Computed values

Q: What does PBE+D3 give for NaAlH4 (I41/a) (-3% biaxial strain in the (001) plane)?
A: The volume per atom is 10.7 A^3/atom.
As measured, unstrained NaAlH4 (I41/a) has a volume of 11.92 Å³/atom (diffraction).

Q: What does DFT-PBE give for Pt2S2SeTe (Cm) (-3% uniaxial strain along [010], other dimensions held)?
A: The electronic density of states near the Fermi level (within about 0.4 eV) is 0.256 states/eV per atom.

Task: estimate the MACE-MPA-0 (machine-learned potential) result for MoPdSi3W (Amm2).
Answer: bulk elastic modulus 214 GPa

Task: estimate the DFT-PBEsol result for ZrSiC2 (P63mc) (remark: doubtful).
Answer: ε_∞ (isotropic average) 14.34 and long-wavelength index of refraction (isotropic average) 3.787

Q: What does PBE+D3(BJ) give for hafnium tetrachloride (P2/c) (+2% uniaxial strain along [100])?
A: The unit cell dimension a is 6.433 Å, the b-axis lattice constant is 7.345 Å, the lattice constant c is 6.189 Å, the theoretical density is 3.868 g/cc, the mean NN distance is 2.377 Å and the minimum first-shell coordination distance d_min of Cl is 2.308 Å.
In the lab, HfCl4 (P2/c) shows a = 6.327, b = 7.377, c = 6.2 Å (diffraction, on the paper's own axes). In the lab, unstrained HfCl4 (P2/c) shows a density of 3.9 g/cm³.

Q: What does MS2 give for LaMn2Si2 (I4/mmm)?
A: The magnetic moment is 0.80 μB per atom.
In experiments on LaMn2Si2 (I4/mmm), the saturation moment per atom is 0.616 μB (ThCr2Si2 type, powder, 4.2 K, at 20 kOe, Faraday method).

Task: estimate the DFT-PBEsol result for AlAs5Ga7P3 (Cm) (+0.8% biaxial strain in the (001) plane).
Answer: d_max from As to its first coordination shell 2.472 Å and lattice strain perpendicular to the (001) planes -0.595 %

Task: estimate the DFT-PBEsol result for CoGe2Mn2Ni (P-6m2) (-0.5% biaxial strain in the (0001) plane).
Answer: lattice strain perpendicular to the (0001) planes 0.308 %

Task: estimate the DFT (LDA) result for S-Al2CuMg (+2.25% shear strain between [100] and [010]).
Answer: electronic density of states near the Fermi level (within about 0.2 eV) 0.275 states/eV per atom

Q: What does DFT-PBEsol give for silver nitrate (R-3c) (on the lattice of NaNO3)?
A: The calculated E_g (direct) is 1.506 eV.

Q: What does DFT-PBEsol give for a freestanding sheet of Cd2Cl3I5Mg2 (+4% biaxial strain in its plane)?
A: The E_vac − E_CBM is 4.06 eV.

Task: estimate the DFT-PBE result for Ni2PdPtSi4 (Pm) (+2% biaxial strain in the (100) plane).
Answer: d_max from Pt to its first coordination shell 2.896 Å and lattice strain perpendicular to the (100) planes -1.532 %

Q: What does DFT-PBEsol give for Al2KNaTe4 (I422) (+3% uniaxial strain along [001])?
A: The strain energy is 5.347 meV per atom and the axial stress under uniaxial loading (tensile positive) is 1.930 GPa.

Task: estimate the DFT-PBE result for α-AgSbS2 (C2/c) (-1.5% uniaxial strain along [001]).
Answer: calculated band-gap energy 1.37 eV
When unstrained AgSbS2 (miargyrite, C2/c) is measured, the band gap is 1.7 eV.

Task: estimate the PBE+D3(BJ) result for In2Sb2SeTe5 (R3m).
Answer: formation enthalpy -0.21 eV per atom

Q: What does DFT-PBE give for Mg6SSe5 (P3m1)?
A: The calculated band-gap energy is 2.65 eV.